crystal  symmetry  system  experiment  theory  remark  result
titanite-type CaGe2O5  C2/c, monoclinic  at 8 GPa  CaGe2O5 (phase not stated) at ambient pressure: density 4.86 g/cm³  DFT (r2SCAN)  -  lattice constant a 6.388 Å; lattice parameter b 8.703 Å; c 6.753 Å; calculated density 5.068 g cm⁻³; mean distance to the closest neighbouring atom 1.823 Å; minimum first-shell coordination distance d_min of Ca 2.273 Å
V4Pt  Fmmm, orthorhombic  at 12 GPa  -  DFT (r2SCAN)  -  lattice constant a 3.127 Å; lattice parameter b 4.212 Å; c 19.78 Å; calculated density 10.17 g cm⁻³; mean distance to the closest neighbouring atom 2.488 Å; ⟨d_NN⟩ (Pt site, 8-fold coordination) 2.607 Å
Ag2Cu4Pt  Imm2, orthorhombic  -  -  DFT (r2SCAN)  -  lattice constant a 2.762 Å; lattice parameter b 3.602 Å; c 19.40 Å; calculated density 11.44 g cm⁻³; mean distance to the closest neighbouring atom 2.578 Å; minimum first-shell coordination distance d_min of Ag 2.649 Å
NdS3  Cmcm, orthorhombic  -  -  rev-vdW-DF2  -  lattice constant a 3.751 Å; lattice parameter b 23.23 Å; c 3.751 Å; calculated density 4.886 g cm⁻³; mean distance to the closest neighbouring atom 2.715 Å; minimum first-shell coordination distance d_min of Nd 2.778 Å
FeCoPtNi  P2/m, monoclinic  under biaxial strain of +2% in the (100) plane  -  DFT-PBEsol  -  lattice constant a 4.300 Å; lattice parameter b 2.686 Å; c 4.489 Å; calculated density 12.43 g cm⁻³; mean distance to the closest neighbouring atom 2.535 Å; minimum first-shell coordination distance d_min of Co 2.535 Å
Fe2CoMn3  P2/m, monoclinic  -  -  DFT-PBEsol  -  lattice constant a 4.231 Å; lattice parameter b 2.423 Å; c 5.961 Å; calculated density 9.114 g cm⁻³; mean distance to the closest neighbouring atom 2.415 Å; conventional-cell β 90.54 deg
C28H20N2O2S2  P21/c, monoclinic  at 1 GPa  C28H20N2O2S2 (P21/c): a = 5.572 Å (single crystal, 123 K, single-crystal X-ray diffraction, on the paper's own axes)  r2SCAN+D3(BJ)  -  lattice constant a 5.405 Å; lattice parameter b 11.14 Å; c 16.83 Å; calculated density 1.607 g cm⁻³; mean distance to the closest neighbouring atom 1.172 Å; minimum first-shell coordination distance d_min of C 1.078 Å
PbZn3Te4  R3m  -  -  hybrid DFT (HSE06)  -  lattice constant a 4.387 Å; c 47.17 Å; calculated density 5.789 g cm⁻³; mean distance to the closest neighbouring atom 2.716 Å
tetragonal WO3  P4/ncc, tetragonal  +1.5% uniaxial deformation along [001]  unstrained WO3 (P21/c): density 7.16 g/cm³ (specific gravity); unstrained WO3 (P4/ncc): a = 5.288, c = 7.863 Å (diffraction)  DFT-PBEsol  -  lattice constant a 5.257 Å; c 7.950 Å; calculated density 7.009 g cm⁻³; mean distance to the closest neighbouring atom 1.833 Å; minimum first-shell coordination distance d_min of O 1.765 Å; longest O bond length in the first coordination shell 1.901 Å
CClN  I4mm, tetragonal  at 3 GPa  -  HSE06+D3  -  lattice constant a 4.561 Å; c 5.486 Å; calculated density 1.789 g cm⁻³; mean distance to the closest neighbouring atom 1.302 Å; minimum first-shell coordination distance d_min of C 1.155 Å; longest C bond length in the first coordination shell 1.155 Å
CdHg3MgS5  R3m, rhombohedral  at 1.5 GPa  -  DFT (r2SCAN)  -  lattice constant a 4.121 Å; c 50.36 Å; calculated density 6.045 g cm⁻³; mean distance to the closest neighbouring atom 2.507 Å; ⟨d_NN⟩ (S site, 4-fold coordination) 2.523 Å
CrRhNi2  F222, orthorhombic  under biaxial strain of -1.2% in the (001) plane  -  DFT (r2SCAN)  doubtful  lattice constant a 5.047 Å; lattice parameter b 5.049 Å; c 7.404 Å; calculated density 9.586 g cm⁻³; mean distance to the closest neighbouring atom 2.524 Å; minimum first-shell coordination distance d_min of Cr 2.524 Å
Zr3Te  I-4, tetragonal  -  -  DFT-PBEsol  -  lattice constant a 11.26 Å; c 5.595 Å; calculated density 7.515 g cm⁻³; mean distance to the closest neighbouring atom 2.874 Å
CF4  C2/c  at 4 GPa  CF4 (C2/c): a = 8.435, b = 4.32, c = 8.48 Å (diffraction, on the paper's own axes)  r2SCAN+D3(BJ)  -  lattice constant a 7.869 Å; lattice parameter b 3.864 Å; c 7.550 Å; calculated density 2.899 g cm⁻³; mean distance to the closest neighbouring atom 1.321 Å; minimum first-shell coordination distance d_min of F 1.320 Å
SrLa2Te2F4  I4/mmm  +2% uniaxial strain along [001]  -  hybrid DFT (HSE06)  -  lattice constant a 4.210 Å; c 21.66 Å; calculated density 6.029 g cm⁻³; mean distance to the closest neighbouring atom 2.719 Å; minimum first-shell coordination distance d_min of La 2.645 Å; longest La bond length in the first coordination shell 2.645 Å
Ta5Mn4Fe  P4/mmm  -  -  DFT (r2SCAN)  -  lattice constant a 3.049 Å; c 15.21 Å; calculated density 13.86 g cm⁻³; mean distance to the closest neighbouring atom 2.635 Å